[r2SCAN+U] nickel cobalt oxide (NiCo₂O₃) in #164: maximum local magnetic moment = 2.59 μ_B, net magnetization = 0.00 T, ferromagnetic stabilization energy relative to the lowest competing magnetic order = -81 meV per magnetic atom
[r2SCAN+U] magnesium zirconium vanadium fluoride (MgZr₅V₄F₃₀) in #148: ΔH_f = -3.7 eV per atom
[r2SCAN] lutetium mercury bromide (LuHgBr₃) in #221: atomic volume = 33 Å³/atom
[r2SCAN+rVV10] lithium iron scandium sulfide (LiFeScS₃) in #182: atomic volume = 17 Å³/atom
[PBE] IKO₆Ti in #149: ΔH_f = -1.5 eV per atom
[r2SCAN] PbThF6 in P321: calculated minimum vertical gap between the valence and conduction bands = 4.94 eV
[r2SCAN] I₃Na₇O₂ in #139: ΔH_f = -1.4 eV per atom
[r2SCAN] calcium lutetium silver sulfide (CaLu₂Ag₂S₅) in #12: ΔH_f = -1.7 eV per atom
[HSE06] strontium magnesium oxide (SrMgO₂) in #129: calculated minimum vertical gap between the valence and conduction bands = 5.00 eV, volumetric mass density = 4.38 g/cm^3
[r2SCAN+U] cesium iron oxide (Cs₃Fe₄O₈) in #81: atomic volume = 19 Å³/atom
[an optimally tuned hybrid (PBE-based)] AuCN in P6mm: tuned short-range exact-exchange admixture = 30.3 %, mean-square spread of the Wannier orbital chosen for optimal tuning = 2.33 Å²
[r2SCAN+rVV10] BrFeSe in #29: volumetric mass density = 4.43 g/cm^3, formation energy ΔE_cp relative to the most competing phases = 84 meV per atom, cohesion energy = 3.47 eV per atom
[r2SCAN+U] vanadium(II) oxide in #194: maximum local magnetic moment = 2.19 μ_B, net magnetization = 0.00 T, ferromagnetic stabilization energy relative to the lowest competing magnetic order = -367 meV per magnetic atom
[r2SCAN] copper manganese oxide (Cu₃MnO₅) in #2: maximum local magnetic moment = 2.65 μ_B, net magnetization = 0.00 T, magnitude of the spin polarization at the Fermi level = 100 %, ferromagnetic stabilization energy relative to the lowest competing magnetic order = -34 meV per magnetic atom
[r2SCAN+D4] C₂P₈S₈ in #2: calculated minimum vertical gap between the valence and conduction bands = 2.00 eV
[r2SCAN+U] sodium nickel ruthenium oxide (Na₂Ni₃RuO₈) in #2: volumetric mass density = 4.61 g/cm^3
[r2SCAN+rVV10] Ba₂Cd₂P₂Te in #166: ΔH_f = -1.1 eV per atom
[HSE06] thallium niobium oxide (Tl₃NbO₄) in #44: atomic volume = 23 Å³/atom
[r2SCAN] perovskite CaO₃Rh: atomic volume = 11 Å³/atom
[r2SCAN] thorium manganese gallium germanide (ThMn₂GaGe) in #129: atomic volume = 19 Å³/atom
[r2SCAN+rVV10] Ba₅Cl₆O₄Si in #15: ΔH_f = -3.2 eV per atom
[r2SCAN+rVV10] SbO2 in Pna21: ΔH_f = -1.6 eV per atom [lab value: formation enthalpy = -907.5 kJ/mol for Sb2O4 (cervantite, 298.15 K)]
[r2SCAN] La3HgN in Pm-3m: ΔH_f = -0.9 eV per atom
[HSE06] potassium tin antimonide (KSnSb) in #186: calculated band gap = 0.7 eV [lab value: band gap = 0.54 eV (powder, diffuse reflectance)]